Computed values

Task: estimate the GGA-PBE result for LaCo4In4 [P63/mmc].
Answer: formation energy from the elements 0.05 eV/atom

Measurements on NbCl5 (C2/m) find a band gap of 2.7 eV.
Task: estimate the rev-vdW-DF2 result for NbCl5 [I4/m].
Answer: calculated band gap Eg 1.68 eV

Measurements on Al2Pt (Fm-3m) find a volume of 17.20 Å³/atom (diffraction).
Task: estimate the GGA-PBEsol result for fluorite-type Al₂Pt [Fm3̄m, cubic].
Answer: V/N 17.1 Å3/atom

Q: What does GGA-PBEsol give for HgSO₄ [F4̄3m, cubic] (at 2 GPa)?
A: The electron effective mass m* is 0.45 m_0.

Task: estimate the GGA-PBEsol result for Mg₂AsI [R3m, rhombohedral] (-3% (0001) biaxial strain).
Answer: lattice strain perpendicular to the (0001) planes 2.149 %

Task: estimate the GGA-PBEsol result for SnPbSSe [R3m, rhombohedral] (at 2 GPa).
Answer: lattice constant a 4.144 Å, cell parameter along the c axis 20.29 Å, D_calc 7.212 g/cm³, mean nearest-neighbour distance 2.893 Å, min. Sn–1NN distance 2.852 Å and longest Sn–neighbour distance in the first coordination sphere 2.937 Å

Q: What does SevenNet-0 (machine-learned potential) give for Fe₂LaSbO₆ [R32, rhombohedral] (remark: not the ground state)?
A: The frequency of the lowest Γ-point optical mode (negative values denote imaginary frequencies) is -153.7 cm^-1.

Task: estimate the GGA-PBEsol result for Ga₂InSb₃ [Imm2, orthorhombic] (at 1 GPa).
Answer: B0 53 GPa

Q: What does GGA-PBEsol give for CrLaGe₂ [Cmcm, orthorhombic] (shear strain of +3.38% between the [100] and [001] directions)?
A: The magnetic moment is 0.83 Bohr magnetons per atom.

Q: What does AM05 give for NiPdAs [P6̄2m, hexagonal]?
A: The N(E) within ~0.2 eV of EF is 0.646 states/eV per atom.

Task: estimate the GGA-PBEsol result for ordered CdSe₀.₅Te₀.₅ [R3̄m, rhombohedral].
Answer: D_calc 7.255 g/cm³, mean nearest-neighbour distance 2.878 Å, lattice constant a 4.090 Å, cell parameter along the c axis 20.45 Å and average distance from the Cd site to its 6 nearest neighbors 2.914 Å

Task: estimate the GGA-PBEsol result for MgMnS2 [R3m] (remark: not the ground state).
Answer: electron effective mass m* 2.76 m_0

Task: estimate the GGA-PBEsol result for Hf₃CeSi₄ [Pm, monoclinic] (ε = +1% along [100], all other strain components zero) (remark: doubtful).
Answer: N(E) within ~0.2 eV of EF 0.677 states/eV per atom

Task: estimate the vdW-DF result for Al₅CuNi₄ [P4/m, tetragonal] (remark: doubtful: the average over energy may be far from the value at the Fermi level itself, and can even change the other way).
Answer: N(E) within ~0.2 eV of EF 0.364 states/eV per atom

Task: estimate the GLLB-SC result for HfSi2O6 [C222] (remark: doubtful).
Answer: directionally averaged hole effective mass (harmonic mean) 3.172 m_0

Task: estimate the DFT-LDA result for ZnCuMn₆N₂ [P4/mmm, tetragonal].
Answer: D_calc 8.116 g/cm³, mean nearest-neighbour distance 1.990 Å, lattice constant a 3.678 Å, cell parameter along the c axis 7.360 Å and average distance from the Cu site to its 12 nearest neighbors 2.592 Å